DFT results

rhombohedral Sc4IrPtGa2 (R-3m) was studied in AM05, where its density of states within about 0.2 eV of the Fermi energy equals 0.491 states/eV per atom.
A 2D form of aluminum monophosphide was studied in GFN1-xTB (tight binding), where its lowest ω_opt(Γ) (< 0 if imaginary) equals 23.26 1/cm.
orthorhombic InGa2As3 (Imm2) (at 1 GPa) was studied in GGA-PBEsol, where its volume per atom equals 24.0 Å3/atom.
cubic Eu3Ir4Ge4 (I-43m) was studied in PBE+U, where its volume per atom equals 21.1 Å3/atom.
WMoS4 (P-6m2) was studied in optB88-vdW, where its volume per atom equals 18.3 Å3/atom.
Within GGA-PBEsol, tetragonal Ba3ZrSn2O9 (P4/mmm) (+2.4% (001) biaxial strain, out-of-plane dimension fixed) is found to have an electron effective mass of 0.19 m₀.
Within GGA-PBEsol, cubic MgHgAl4O8 (F-43m) (remark: doubtful) is found to have a hole effective mass (harmonic mean over directions) of 0.882 m₀.
Within PET-OMAD-S (machine-learned potential), Sr3ZrTi2O9 (P4/mmm) (+1.5% biaxial strain in the (001) plane) is found to have a strain energy Es of 6.308 meV atom⁻¹ and a mean in-plane normal stress in the tension-positive convention of 5.188 GPa.
TiAgAl2 (P4/mmm) (at 4.5 GPa) was studied in DFT-LDA, where its volume per atom equals 14.8 Å3/atom.
Within PET-MAD-S 1.6 (machine-learned potential), orthorhombic NaLiB2F8 (Amm2) is found to have a volume per atom of 11.0 Å3/atom.
Within MACE-MPA-0+D3(BJ) (machine-learned potential), tetragonal MgZnS2 (P-4m2) is found to have a volume per atom of 20.9 Å3/atom.
Within PET-OMAD-S+D3(BJ) (machine-learned potential), monoclinic Sn3GeSi2N8 (Pm) is found to have a volume per atom of 13.1 Å3/atom.
Within PET-MAD-S 1.6 (machine-learned potential), Al5PAs4 (R3m) (remark: without LO-TO splitting) is found to have a top zone-centre optical mode of 441 1/cm.
wurtzite cadmium(II) sulfide ((11-20) plane strained biaxially by -2.4%) was studied in DFT-LDA, where its electron effective mass equals 0.11 m₀. In experiments on unstrained CdS (P63mc), the electron mass is 0.21 m_e (average weighted mass).
Within GGA-PBEsol, rock-salt hafnium(III) nitride is found to have an elastic stiffness constant C44 of 120.9 GPa, a ν_VRH of 0.259, a longitudinal acoustic velocity (polycrystalline average) of 6.085 km s⁻¹, a polycrystalline transverse sound velocity of 3.471 km s⁻¹ and a Debye characteristic temperature from elastic data of 509.7 K. When it is measured, the C44 is 150 GPa (295 K, neutron scattering), the Poisson's ratio is 0.25 (cubic) and the Debye temperature is 421 K (calorimetric).
sulvanite copper tantalum sulfide was studied in GGA-PBE (remark: without LO-TO splitting), where its top zone-centre optical mode equals 409 1/cm. Measurements on Cu3TaS4 (P-43m) find a highest zone-centre phonon of 413 cm⁻¹ (nanostructure, Raman).